At the PBEsol level, MoRu2Al (space group #225) (remark: without LO-TO splitting) shows a top zone-centre optical mode of 318 cm⁻¹. At the PET-OMAD-S (machine-learned potential) level, TiNiSb (space group F-43m) shows a bulk modulus K of 127 GPa. In the lab, TiH2 (I4/mmm) at ambient pressure shows a volume of 7.25 Å³/atom (diffraction). According to PBEsol, tetragonal TiH2 (2.5 GPa) has a volume of 6.8 A^3/atom. In the lab, unstrained PbSe (rocksalt, Fm-3m) shows a smallest direct gap of 0.29 eV (300 K, direct). According to GW (G₀W₀@PBE), rock-salt PbSe (space group Fm-3m) (-0.8% biaxial strain in the (001) plane) has a calculated minimum direct energy gap of 0.534 eV.